Compound, Symmetry, lab value, Functional, Volume [Å³ per atom]
NaCl-type NaI, -, volume = 33.90 Å³/atom (diffraction), vdW-DF2, 35.5
Li2BeF4, R-3, volume = 10.82 Å³/atom (diffraction), GGA-PBE, 11.3
Fe2P-type Pt2Ge, P-62m, -, r²SCAN+D3, 15.2
B2 TiCo, Pm-3m, -, "PET-OMATPES (a learned potential that was trained on r²SCAN), at its own relaxed structure and not DFT's", 13.3
B2 CsCl, -, volume = 35.04 Å³/atom (diffraction), HSE, 36.4
Ca2AlNbO6, P21/c, -, HSE06+D3, 10.7
tetragonal Mn2B, I4/mcm, volume = 9.29 Å³/atom (diffraction), PBE0, 11.3
LuFe2O4, R-3m, volume = 12.34 Å³/atom (diffraction), r²SCAN+U, 12.3
inverse spinel CoFe2O4, Imma, -, r²SCANh, 10.4
NaSc(SeO3)2, Pnma, "volume = 14.24 Å³/atom (298 K, diffraction)", GGA-PBEsol, 14.2
La2ZrS5, Pnma, "volume = 21.71 Å³/atom (100 K, diffraction)", optB86b-vdW, 21.6
MoPt, Pmma, -, r²SCAN+rVV10, 15.0
LaIr2, Fd-3m, volume = 18.92 Å³/atom (diffraction), r²SCANh, 18.9
HfMo2, Fd-3m, volume = 17.90 Å³/atom (diffraction), LAK, 18.6
MoSi2-type OsAl2, -, -, r²SCAN, 13.8
Li2SO4·H2O, P21, volume = 10.33 Å³/atom (diffraction), LAK, 10.1